First-principles data

GePb2O6 (C2)
functional: PBEsol
computed bandgap energy: 0.3 eV

BiAsSe<sub>2</sub>Te (R3m, #160)
functional: HSE06
computed bandgap energy: 0.8 eV

NdLaSe6, sheet, on the lattice of NdLaTe6
functional: HSE06
computed bandgap energy: 0.0 eV

cubic barium zirconate, -2.4% axial strain in the [111] direction
functional: GW (G0W0@PBEsol)
computed bandgap energy: 4.6 eV
observed: unstrained BaZrO3 (cubic perovskite, Pm-3m): band gap = 5.33 eV

NbW<sub>3</sub>S<sub>2</sub>Se<sub>6</sub> (P3m1, #156)
functional: r2SCAN+D3(BJ)
computed bandgap energy: 0.0 eV

RbBiO<sub>2</sub> (R-3m, #166)
functional: HSE06
computed bandgap energy: 1.7 eV

YScSi2O7 (C2), +1.6% biaxial strain in the (100) plane
functional: GW (G0W0@PBE)
computed bandgap energy: 7.6 eV

PbGe (P6<sub>3</sub>mc, #186), (11-20)-plane biaxial strain: -0.75%
functional: r2SCAN
computed bandgap energy: 0.0 eV

Cd<sub>3</sub>SSe<sub>2</sub> (P-3m1, #164), P = 3 GPa
functional: PBEsol
computed bandgap energy: 0.0 eV

Pb<sub>3</sub>ZrTi<sub>2</sub>O<sub>9</sub> (P4mm, #99), +2.4% axial strain in the [001] direction
functional: PBE0
computed bandgap energy: 3.9 eV

HfSnO<sub>4</sub> (Cmmm, #65)
functional: PBEsol
computed bandgap energy: 2.3 eV

LiH (Fm-3m), +2% uniaxial strain along [111]
functional: PBEsol
computed bandgap energy: 2.8 eV

TaTiS<sub>3</sub>Te (P3m1, #156), lattice parameters set to TaMoS<sub>3</sub>Te values
functional: PBE+D3(BJ)
computed bandgap energy: 0.0 eV

beta-bismuth monoiodide (C2/m, #12), (100)-plane biaxial strain: +0.5%
functional: optB88-vdW
computed bandgap energy: 0.5 eV
observed: unstrained BiI (C2/m): band gap = 0.09 eV (ARPES)

Co3GaN (Pm-3m)
functional: PBE
computed bandgap energy: 0.0 eV

WSSe (P-3m1, #164)
functional: HSE06@PBE
computed bandgap energy: 1.2 eV
observed: WSSe (P3m1): optical gap = 1.84 eV (film, 1 layer, photoluminescence band centre)